r2SCAN run on ordered Mg₀.₈Zn₀.₂Zr (P4/mmm) finished: E_form = -0.06 eV per atom
PBEsol against the same mixture run on Pb₂MoO₅ (lead oxymolybdate) (C2/m), compare: mixture finished: ΔE vs. competing-phase mixture (PBEsol) = -1 meV per atom
PBE+U run on LiFeO₂ (lithium iron dioxide) (I4̄2d) finished: net spin moment = 0.00 μ_B/atom
PBE run on Cs2Pt3Se4 (Fmmm) finished: E_form = -0.72 eV per atom
r²SCAN+rVV10 run on PtI3Br (Cc) finished: E_form = -0.19 eV per atom
r²SCAN+rVV10 run on barium gold phosphide BaAuP (P6₃/mmc) finished: average volume per atom = 25.4 A^3/atom
r²SCANh run on YCrO₄ (yttrium chromate(V)) (I4₁/amd) finished: r2SCANh band gap = 1.29 eV, Eg,dir − Eg (r2SCANh) = 0.28 eV
PBE run on AgF₃ (silver(III) fluoride) (R3̄c) finished: ρ = 4.06 g cm⁻³, energy relative to competing phases = -49 meV per atom, crystal binding energy relative to isolated atoms = 2.53 eV per atom, electronic density of states at the Fermi level N(EF) = 0.29 per eV per atom
r2SCAN run on yttrium tin silicide Y₃Sn₂Si (Cmcm) finished: net spin moment = 0.00 μ_B/atom
r2SCAN run on magnesium gold arsenide MgAuAs (P6₃mc) finished: average volume per atom = 19.5 A^3/atom
r²SCAN+U run on sodium lithium iron oxide Na₃Li₅Fe₄O₁₂ (P1) finished: ρ = 3.77 g cm⁻³, energy relative to competing phases = 16 meV per atom
r2SCAN run on potassium indium fluoride KIn₂F₇ (Cmmm) finished: average volume per atom = 13.6 A^3/atom [measured: KIn2F7 (P21/m): volume 14.44 Å³/atom (diffraction)]
r2SCAN run on tungsten osmium gallium boride W₅Os₉Ga₂B₄ (Cmmm) finished: ρ = 18.29 g cm⁻³, energy relative to competing phases = 89 meV per atom, crystal binding energy relative to isolated atoms = 7.28 eV per atom, electronic density of states at the Fermi level N(EF) = 0.31 per eV per atom
r2SCAN run on lithium magnesium beryllium hydride LiMgBeH₅ (P1̄) finished: net spin moment = 0.00 μ_B/atom
r2SCAN run on sodium magnesium niobium oxide Na₃MgNbO₅ (P2/c) finished: ρ = 3.90 g cm⁻³, energy relative to competing phases = 23 meV per atom, crystal binding energy relative to isolated atoms = 5.08 eV per atom
r2SCAN run on lead mercury chromium oxide Pb₂HgCrO₆ (Cmc2₁) finished: ρ = 7.50 g cm⁻³, energy relative to competing phases = 78 meV per atom, crystal binding energy relative to isolated atoms = 4.01 eV per atom